DFT results

crystal  space group  case  functional  remark  result  experimental value
orthorhombic O8 Ru3 W1  No. 71  -  r2SCAN  -  density 7.934 g/cm³; mean distance to the nearest neighbour 1.923 Å; lattice constant a 5.821 Å; lattice constant b 6.583 Å; lattice constant c 6.719 Å; mean distance from the Ru site to its 6 nearest neighbours 2.001 Å  -
AlIn2Se2S2  C2/m  -  mBEEF  -  volume 22.4 Å³/atom  -
triclinic Al3 V2  No. 2  -  PBEsol+DMFT  -  theoretical band gap 0.00 eV  -
trigonal ordered SnS₀.₂₅Se₁.₇₅  No. 156  lattice parameters set to Pt₄SSe₇ values  r2SCAN  -  density of states within about 0.4 eV of the Fermi level 0.098 states/eV per atom  -
rhombohedral Ba2 Si6 Sr1  No. 148  -  HSE06  -  density of states within about 0.4 eV of the Fermi level 0.182 states/eV per atom  -
tetragonal Nb4 Si4 Ta1 Ti1  No. 83  -  r2SCAN  -  lowest optical phonon at the zone centre (negative if imaginary) 109.5 cm⁻¹  -
Tl2SrPbBr6  R3  -  PBEsol  -  volume 37.5 Å³/atom  -
tetragonal Al1 Ba1 Ga2 Mg4  No. 123  -  PET-OMAD-S (machine-learned potential)  -  elastic constant C44 26.03 GPa; Poisson's ratio (Hill average) 0.244; longitudinal speed of sound in a polycrystal 4.464 km/s; transverse speed of sound in a polycrystal 2.598 km/s; elastic Debye temperature 295.1 K  -
CaAg2Zn2  I4/mmm  -  HSE06  without LO-TO splitting  highest zone-center phonon 200 cm-1  -
quaternary Heusler CrFeCoGe  F-43m  -  PBEsol  -  elastic constant C12 228.1 GPa; elastic constant C44 138.9 GPa; largest spin moment on one atom 1.659 μB; Poisson's ratio (Hill average) 0.374  -
tetragonal Ag1 Al2 Ru3 Ti2  No. 123  -  r2SCAN+SOC  -  volume 14.5 Å³/atom  -
LaSc2In2N5  C2/m  -  PBEsol  -  shear modulus (Hill average) 77.43 GPa; Young's modulus (Hill average) 200.3 GPa; Poisson's ratio (Hill average) 0.293; longitudinal speed of sound in a polycrystal 6.290 km/s; transverse speed of sound in a polycrystal 3.401 km/s  -
2H-SnS2  P-3m1  -  PET-MAD-S 1.6+D3(BJ) (machine-learned potential)  -  mean lattice thermal conductivity at 300 K 10.23 W/(m K); lattice thermal conductivity across the c axis at 300 K 14.38 W/(m K); lattice thermal conductivity along the c axis at 300 K 1.915 W/(m K); mean lattice thermal conductivity at 300 K with a single isotope of each element 10.46 W/(m K)  SnS2 (P-3m1): thermal conductivity 3.45 W/(m K) (nanostructure, 16 nm, in the basal plane, 295 K, microfabricated thermoelectric measurement platform)
zinc-blende ZnSe  -  +1.12% shear, axes [110] and [001]  sX-LDA  -  theoretical band gap 2.27 eV  ZnSe (F-43m): band gap 2.7 eV (p-type)
tetragonal Co2 Sr1 Zr1  No. 123  -  r2SCAN  -  density 6.258 g/cm³; mean distance to the nearest neighbour 2.841 Å; lattice constant a 3.325 Å; lattice constant c 7.122 Å; mean distance from the Sr site to its 14 nearest neighbours 3.300 Å  -
ZrAs2O6F2  P-3m1  -  DD-RSH-CAM  -  theoretical smallest direct gap 8.570 eV  -
RhPt2Zn3  P4/mmm  -  HISS  -  theoretical band gap 0.00 eV  -
tetragonal Al2 Co3 V1  No. 123  lattice parameters set to VCo₃Ga₂ values  HSE06  without LO-TO splitting  highest zone-center phonon 378 cm-1  -
PbO2  I41/amd  -3% biaxial strain in the (100) plane  LDA  -  volume 14.5 Å³/atom  unstrained PbO2 (P42/mnm): volume 13.87 Å³/atom (diffraction)
V4C3  Cmmm  -  LDA  doubtful: it includes the strain energy of another functional's geometry  formation energy -0.55 eV/atom  -
tetragonal ordered GaP₀.₆Sb₀.₄  No. 119  -  r2SCAN+D4  -  hole mass (harmonic mean over directions) 0.165 m_e  -
tetragonal As1 Br1 Mg1 Sr1  No. 129  lattice parameters set to BaMgAsBr values  PBE0-1/3  -  theoretical smallest direct gap 3.048 eV  -
trigonal C1 Sc1 Se1 Y1  No. 164  -  HSE06  doubtful  theoretical band gap 0.30 eV  -
tetragonal Ga1 Mg1 Ni1  No. 107  -  PBEsol  -  density of states within about 0.2 eV of the Fermi level 0.378 states/eV per atom; mean Fermi velocity 5.926 10⁵ m/s; shear modulus (Hill average) 46.00 GPa; Young's modulus (Hill average) 117.5 GPa; elastic constant C11 129.3 GPa; elastic constant C12 90.93 GPa  -